Task: estimate the LDA result for a germanium-on-antimony substitution in B2AlP2Sb (P3m1) (1-in-4 replacement).
Answer: calculated largest Eg near the Fermi energy 0.286 eV and calculated occupied-unoccupied gap 0.000 eV

Task: estimate the SevenNet-0 (machine-learned potential) result for ZrCu2Cd(110) (Fm-3m) (6.8 Å thin film).
Answer: surface formation energy 1.28 J m⁻²

Task: estimate the PET-OMat-S (machine-learned potential) result for MnRuP2(001) (P21/m) (12.0 Å thin film).
Answer: surface formation energy 1.90 J m⁻²

Task: estimate the PBE+D3(BJ) result for SnGeO4(010) (P21212) (5.1 Å thin film).
Answer: calculated electronic band gap 0.74 eV

Q: What does PBEsol give for an antimony-on-silicon substitution (next to 5 Si, 2 Ta and 3 W) in TaWGeSi3 (Amm2) (1-in-18 replacement)?
A: The a is 4.637 angstrom, the unit-cell edge length b is 4.635 angstrom, the c lattice constant is 8.095 angstrom, the avg. dopant–NN distance (10 neighbors) is 2.762 angstrom and the atomic volume change ΔΩ/Ω0 is 1.732 %.

Q: What does LDA give for C54 titanium disilicide(010) (Fddd) (12.3 Å thin film) (remark: doubtful: it includes the strain energy of another functional's geometry)?
A: The surface formation energy is 2.27 J m⁻².

Q: What does PBE give for Ag2Na2OTe(100) (Cmm2) (16.3 Å thin film)?
A: The ionization potential (IP) is 4.23 eV.

Q: What does PBE give for In2GaAlN4 (Pm)?
A: The a is 5.414 angstrom, the unit-cell edge length b is 3.355 angstrom and the c lattice constant is 5.917 angstrom.

Task: estimate the PBEsol+D3 result for a (100) slab of dibismuth triselenide (Bi2Se3) (Pnma) (17.5 Å thin film).
Answer: ionization potential (IP) 5.30 eV

Task: estimate the PBE result for a (11-20) slab of scandium monophosphide (ScP) (P63/mmc) (5.5 Å thin film) (remark: doubtful).
Answer: WF 3.83 eV

Task: estimate the PET-OMAD-S (machine-learned potential) result for NbZr2TiSi4 (Pm).
Answer: formation energy from the elements -0.89 eV atom⁻¹

Q: What does AM05 give for a niobium-on-molybdenum substitution in WMo2C3 (P-6m2) (25% Nb-doped)?
A: The DOS within ~0.4 eV of EF is 0.299 states/eV per atom.

Q: What does LDA give for ScGaN2(11-20) (R-3m) (9.3 Å thin film)?
A: The mean nearest-neighbour (NN) spacing is 2.019 angstrom, the slab thickness between the outermost nuclei is 7.737 angstrom and the min. internuclear distance is 1.977 angstrom.

Q: What does PBEsol give for a neutral arsenic antisite on the aluminum site (site 2 of 2) in GaAl2As3 (P3m1) (vs. pure elements, 24 atoms/cell)?
A: The E_f is 2.16 eV.

Task: estimate the PBEsol result for InGaO3(0001) (R-3) (9.4 Å thin film).
Answer: surface formation energy 1.17 J m⁻²

Task: estimate the PBEsol result for the (100) surface of PtNiAl2 (P21) (14.2 Å film).
Answer: mean nearest-neighbour (NN) spacing 2.455 angstrom, slab thickness between the outermost nuclei 12.43 angstrom and min. internuclear distance 2.418 angstrom

Q: What does PBEsol give for the (010) surface of BiInS3 (P21/m) (5.8 Å film)?
A: The ionization potential (IP) is 5.42 eV.

Task: estimate the HSE06@PBE result for a nitrogen-on-oxygen substitution (site 3 of 6) in Al3GaO6 (Cm) (1-in-24 replacement).
Answer: calculated largest Eg near the Fermi energy 3.055 eV, calculated occupied-unoccupied gap 2.159 eV and net spin magnetization integrated over the cell 1 μ_B
When Al3GaO6 (alloy, R-3c) is measured, the band gap is 7.88 eV (film, XPS energy-loss onset).

Q: What does PBE give for diamond cubic elemental silicon(001) (d_slab = 6.8 Å, hydrogen termination)?
A: The centre-to-centre vertical distance between the film's highest and lowest atoms other than hydrogen is 5.415 angstrom and the minimum interatomic distance excluding H atoms is 2.355 angstrom.

Task: estimate the LDA result for NiAg3(110) (P4/mmm) (8.0 Å thin film) (remark: doubtful).
Answer: DOS within ~0.2 eV of EF 0.614 states/eV per atom

Task: estimate the PBEsol result for a neutral gallium antisite on the indium site in InGaAl2O6 (R3) (40 atoms/cell).
Answer: mean outward NN displacement Δr around the defect -0.102 angstrom and displacement d_max of the most displaced host atom 0.159 angstrom

Q: What does r²SCAN+D3(BJ) give for a sheet of TiSSe (P3m1) (number of layers: 2)?
A: The DOS within ~0.2 eV of EF is 0.138 states/eV per atom.

Q: What does PBE+D3 give for Hg5STe4(100) (Imm2) (6.8 Å thin film) (remark: doubtful: it includes the strain energy of another functional's geometry)?
A: The surface formation energy is 0.35 J m⁻².

Q: What does PBEsol give for a (11-20) slab of antimony arsenide (SbAs) (R3m) (14.2 Å thin film) (remark: doubtful)?
A: The WF is 4.50 eV.

Q: What does r²SCAN+D3(BJ) give for a sheet of In4TeSeS2 (Cm) (number of layers: 3) (remark: doubtful)?
A: The ionization potential (IP) is 5.42 eV.

Q: What does HSE03 give for wurtzite aluminium arsenide(10-10) (10.5 Å thin film)?
A: The ionization potential (IP) is 5.67 eV.
As measured, AlAs (F-43m) has an ionisation energy of 6 eV.

Q: What does PBE give for Mn2NiZn(110) (P4/mmm) (6.1 Å thin film)?
A: The WF is 4.15 eV.

Q: What does PBE give for a neutral missing nitrogen atom (next to 3 Ge and 1 Sn) in SnGe2N4 (Imma) (28 atoms/cell)?
A: The mean outward NN displacement Δr around the defect is 0.013 angstrom and the displacement d_max of the most displaced host atom is 0.134 angstrom.

Task: estimate the r²SCAN+D3(BJ) result for a sheet of Bi2Sb2SeTe5 (Pm) (number of layers: 1).
Answer: formation energy from the elements -0.16 eV atom⁻¹

Q: What does PET-OMat-S (machine-learned potential) give for CoRuSi4 (P4/mmm)?
A: The cell volume per atom is 14.1 Å³/atom.

Task: estimate the HSE06@PBE result for NaGeNO(100) (Pca21) (14.0 Å thin film).
Answer: ionization potential (IP) 6.54 eV

Task: estimate the PBE+D3(BJ) result for a neutral missing indium atom in InAlN2 (I-42d) (32 atoms/cell).
Answer: net spin magnetization integrated over the cell 1 μ_B and highest spin magnetic moment among all atomic sites 0.262 μ_B